crystal  symmetry  system  theory  remark  result  expt.
Ta2Ti2C3  C2/m  -  DFT (r2SCAN)  -  electronic density of states near the Fermi level (within about 0.2 eV) 0.310 states/eV per atom  -
SiC  Cmmm  -  rev-vdW-DF2  -  lowest ω_opt(Γ) (< 0 if imaginary) 243.8 cm-1  -
fluorite-type SrCl2  Fm-3m  -2.4% biaxial strain in the (111) plane  DFT (r2SCAN)  -  lowest ω_opt(Γ) (< 0 if imaginary) 130.5 cm-1; average lattice thermal conductivity at 300 K 2.945 W/m·K; 300 K lattice thermal conductivity (LTC) transverse to the c axis 3.002 W/m·K; κL along the c axis at 300 K 2.831 W/m·K; Tr(κL)/3 at 300 K with zero isotopic mass variance 2.966 W/m·K  unstrained SrCl2 (Fm-3m): thermal conductivity = 2.3 W/(m K) (300 K), thermal conductivity = 2.11 W/(m K) (ceramic, 300 K, hot-pressed, impure, corrected for 3 vol% TiO2 opacifier)
Cs3Rb2AuSb2  R-3m  -  SevenNet-0+D3(BJ) (machine-learned potential)  without LO-TO splitting  highest-frequency Γ mode without LO–TO splitting 161 cm-1  -
wolframite-type ScTaO4  P2/c  -0.75% biaxial strain in the (010) plane  SevenNet-0 (machine-learned potential)  -  lowest ω_opt(Γ) (< 0 if imaginary) 98.29 cm-1  -
ZrBa2GeO6  P4/mmm  -  MACE-MPA-0 (machine-learned potential)  without LO-TO splitting  highest-frequency Γ mode without LO–TO splitting 668 cm-1  -
ZnCu2GeTe3S  Cm  +2.4% uniaxial strain along [010]  DFT (r2SCAN)  -  first-shell S bond distance (max.) 2.393 Å; mean transverse strain ε_trans -0.684 %  -
MgNaSb  F-43m  -  DFT-LDA  -  lowest ω_opt(Γ) (< 0 if imaginary) 186.7 cm-1; birefringence n∥ − n⊥ relative to the optic axis 0.000  -